Calculated properties

TASK gives ClHSTi (space group No. 160) a photon energy at which the absorption coefficient reaches 10 μm⁻¹ of 1.907 eV, a reflectance R at λ = 589 nm of 27.63 %, an index of refraction n for 589 nm light of 3.010, an imaginary part of the refractive index at 589 nm of 0.747, an index of refraction n for 193 nm light of 1.858 and an imaginary part of the refractive index at 193 nm of 1.760.
Stillinger-Weber (force field) gives Cd3Hg2Se4Te (space group No. 44) (remark: without LO-TO splitting) a highest optical phonon frequency at Γ of 242 cm^-1.
LDA gives BiO3V (space group No. 221) (remark: not the ground state) a DOS near E_F (about ±0.2 eV) of 0.547 states/eV per atom and a largest atomic spin magnetic moment of 0.000 μ_B.
r²SCAN predicts that Al3GaP4 (space group No. 38) has a cell volume per atom of 20 A^3/atom.
HSE06 predicts that BCaPd3 (space group No. 221) has a cell volume per atom of 16 A^3/atom.
GGA-PBEsol predicts that Gd3Pt2In3 (space group P-62m) has a formation energy per atom of -0.9 eV per atom.
r2SCAN+SOC gives Bi3CoLa2Rh4 (space group No. 115) a DOS near E_F (about ±0.2 eV) of 0.612 states/eV per atom, a largest atomic spin magnetic moment of 2.102 μ_B and a magnitude of the largest atomic orbital magnetic moment of 0.090 μ_B.
HSE06 gives LiNbO3-type ZnPbO3 (space group R3c) a unit-cell parameter a of 5.411 Å, a lattice constant c of 14.38 Å, a density of 8.762 g cm⁻³ and a mean nearest-neighbor separation of 2.045 Å. When ZnPbO3 (R3c) is measured, a = 5.416, c = 14.332 Å (powder, synchrotron X-ray diffraction).